Computed values

VMnAl₂(110) surface (F-43m, #216), 4.1 Å film | HLE16 (remark: doubtful) | WF 4.64 eV
La₃CoAl₃Sn₂(10-10) surface (P-62m, #189), 19.2 Å film | LDA | density of states within about 0.2 eV of the Fermi energy 0.650 states/eV per atom
La₆GeBi₂Te₃ (C2/m, #12) | vdW-DF2 | density of states within about 0.4 eV of the Fermi energy 0.459 states/eV per atom
Ba₃LaFe₂O₉ (P-3m1, #164), neutral Fe vacancy (V_Fe), 30-atom cell | LDA+U | density of states within about 0.4 eV of the Fermi energy 0.438 states/eV per atom | spin polarization ratio near the Fermi energy -35.07 % | total magnetic moment per cell 12 μ_B | largest atomic spin magnetic moment 2.912 μ_B
Ta₄Mo₅(110) surface (I4/mmm, #139), 13.6 Å film | r2SCAN+SOC | theoretical band-gap energy 0.00 eV
Y₃PdAg₂ (P4/mmm, #123), Pt dopant on a Pd site (Pt_Pd), 1 in 4 | vdW-DF-C09 | density of states within about 0.4 eV of the Fermi energy 0.774 states/eV per atom
ScHfN (P3m1) | PET-MAD-S 1.6 (machine-learned potential) (remark: without LO-TO splitting) | highest optical phonon frequency at Γ 466 cm-1
SiTe (Cmc2₁, #36), sheet, 1 layer | HSE06+D3 | average nearest-neighbour interatomic distance 2.445 Å | thickness between the outermost atoms 4.444 Å | unit-cell edge length a 3.802 Å | lattice parameter b 4.058 Å
CaZnAl, (100) film, about 9 Å thick (on the ordered crystal's own axes), with Ga for the outermost Al | PBEsol | WF 3.67 eV
NaMnCl3 (R-3) | r2SCAN+rVV10 | largest atomic spin magnetic moment 4.562 μ_B
LiCl, (110) film, about 12 Å thick, with Ag for the outermost Li | MS-PBEl | ionization energy 5.95 eV
Hf₂NiZnN(100) surface (P4/nmm, #129), 13.6 Å film | r2SCAN | density of states within about 0.2 eV of the Fermi energy 0.428 states/eV per atom
NiIn₂Te₄ (I-4, #82), I dopant on a Te site (I_Te), 1 in 20 | HSEsol | total magnetic moment per cell 9 μ_B | largest atomic spin magnetic moment 1.444 μ_B
Ba2AuTe2F2 (P-4m2), neutral F vacancy (site 1 of 2), 28-atom cell | PBEsol | density of states within about 0.4 eV of the Fermi energy 0.413 states/eV per atom
Sr₆SeTe₅ (C2/m, #12), neutral Sr vacancy (V_Sr) (site 1 of 2), 36-atom cell | HISS | theoretical largest gap near EF 2.579 eV | largest atomic spin magnetic moment 0.327 μ_B
Ta₃ReSe₈ (Imm2, #44) | r2SCAN (remark: doubtful: it includes the strain energy of another functional's geometry) | formation energy per atom -0.82 eV atom⁻¹
LaYAgAl (F-43m) | PBEsol | lowest optical-branch frequency at the BZ center (negative for an imaginary mode) 63.75 cm-1
B2 RuAl (Pm-3m), Re substituting for Al, 1 in 16 | r2SCAN | unit-cell edge length a 2.988 Å | mean dopant–neighbour distance over the 8 closest atoms 2.570 Å | relative variation of the volume per atom 0.566 %
Mg₂CuAl (P4mm, #99) | HSE06 | theoretical band-gap energy 0.00 eV
AgNCO (P21/m), Pt substituting for Ag, 1 in 8 | N12 | theoretical largest gap near EF 2.597 eV | theoretical E_gap (HOMO-LUMO) 0.054 eV
Fe₃Si₄(001) surface (C2/m, #12), 13.3 Å film | HSE06 (remark: doubtful: it includes the strain energy of another functional's geometry) | E_surf 1.56 J/m^2
LaAg₂Sn₂ (P4/nmm, #129), In dopant on a Sn site (In_Sn) (4-fold site), 12.5% In | LAK | density of states within about 0.4 eV of the Fermi energy 0.387 states/eV per atom
MnGaGe (P4/nmm, #129) | r2SCAN | unit-cell edge length a 4.033 Å | cell parameter along the c axis 5.882 Å; vs experiment: a = 3.966, c = 5.885 Å
Cs8K2Cu2O4TeS (I4/mmm) | MACE-MPA-0+D3(BJ) (machine-learned potential) | polycrystalline transverse sound velocity 1.585 km s⁻¹ | Debye characteristic temperature from elastic data 162.2 K
FePd₂Cu, (100) film, about 8 Å thick ({110} on the underlying tetragonal axes), with Ag for the outermost Cu | r2SCAN | net spin moment 1.01 μ_B/atom
Hg₂NbF₆ (P-31m, #162) | r2SCAN | atomic volume 16.7 Å³ per atom
Nb₁₃Rh₃ (Amm2, #38), Au dopant on a Rh site (Au_Rh) (next to 12 Nb and 2 Rh), 1 in 6 | r2SCAN | unit-cell edge length a 6.570 Å | lattice parameter b 9.226 Å | cell parameter along the c axis 9.117 Å | mean dopant–neighbour distance over the 14 closest atoms 3.032 Å | relative variation of the volume per atom 0.626 %
NiCu (Pnma) | PBEsol | unit-cell edge length a 7.022 Å | lattice parameter b 3.513 Å | cell parameter along the c axis 6.990 Å | density 9.418 g cm⁻³ | average nearest-neighbour interatomic distance 2.454 Å | shortest interatomic distance 2.447 Å
Au₃Ag₂(110) surface (P4/m, #83), 9.0 Å film | PBEsol | E_surf 1.29 J/m^2
BaGa2Ge2 (P-3m1), Cu substituting for Ge, 25% Cu | BEEF-vdW | density of states within about 0.4 eV of the Fermi energy 0.412 states/eV per atom
Sc₃RuCo₂Sn₃ (P-62m, #189), Bi dopant on a Sn site (Bi_Sn), 1 in 9 | r2SCAN | unit-cell edge length a 7.413 Å | cell parameter along the c axis 3.479 Å | mean dopant–neighbour distance over the 12 closest atoms 3.062 Å | relative variation of the volume per atom 1.659 %
Ru₃Ir₂Co (P-3m1, #164) | r2SCAN (remark: doubtful) | formation energy per atom 0.09 eV atom⁻¹